Computed values

Q: What does PBE give for Al<sub>4</sub>PN<sub>3</sub> in #215?
A: The volume per atom is 13 Å^3/atom.

Q: What does revPBE+D3(BJ) give for V<sub>O</sub> (q = 0) (site 3 of 3) in trilithium arsenate in #31 (supercell size: 32 atoms, reference: pure elements) (remark: doubtful: it includes the strain energy of another functional's geometry)?
A: The E<sub>form</sub> is 3.1 eV.

In the lab, CdTe (P63mc) shows a band gap of 1.47 eV (film, UV-Vis absorption).
Q: What does PBE0@PBE give for the (10-10) surface of wurtzite cadmium telluride (7.9 Å thick layer)?
A: The calculated E<sub>g</sub> (direct) is 2.772 eV.

Q: What does SCAN give for W<sub>4</sub>Ta<sub>2</sub>C<sub>3</sub>N<sub>3</sub> in #8?
A: The DOS near E<sub>F</sub> (about ±0.4 eV) is 0.164 states/eV per atom.

Q: What does PBE give for Al<sub>3</sub>Cu in #123?
A: The lattice parameter a is 2.801 Å and the c-axis lattice parameter is 7.728 Å.

Task: estimate the PET-OMAD-S (machine-learned potential) result for InBGa<sub>4</sub>Al<sub>6</sub>Sb<sub>12</sub> in #8.
Answer: G<sub>H</sub> 26.79 GPa, Young's modulus (Voigt–Reuss–Hill average) 68.54 GPa, ω<sub>max</sub>(Γ) of the simulation cell 487.9 cm⁻¹ and mixing enthalpy with respect to Cm InGa<sub>2</sub>Al<sub>3</sub>Sb<sub>6</sub> and Cm BGa<sub>2</sub>Al<sub>3</sub>Sb<sub>6</sub> 3.512 meV atom⁻¹

Experimentally, bulk Si3N4 (γ, spinel, Fd-3m) has a band gap of 5.05 eV.
Task: estimate the MS2 result for the (0001) surface of beta-silicon nitride (7.3 Å thick layer).
Answer: calculated E<sub>g</sub> (direct) 2.185 eV

Q: What does PBEsol give for CuAu-type GaInAs<sub>2</sub>?
A: The volume per atom is 25 Å^3/atom.

In experiments on AlBiO3 (R3c), a = 5.375, c = 13.391 Å (powder).
Task: estimate the PBEsol result for rhombohedral AlBiO<sub>3</sub> in #161.
Answer: lattice parameter a 5.362 Å and c-axis lattice parameter 13.25 Å

Task: estimate the PBE result for GeSi<sub>2</sub>C<sub>2</sub>Sn in #156.
Answer: DOS near E<sub>F</sub> (about ±0.4 eV) 0.122 states/eV per atom

Task: estimate the PET-OMat-S (machine-learned potential) result for FeCoNi in Imm2.
Answer: volume per atom 11 Å^3/atom

Q: What does optB88-vdW give for a (110)-oriented film of palladium (approximately 8 Å thick)?
A: The E<sub>vac</sub> − E<sub>F</sub> is 5.0 eV.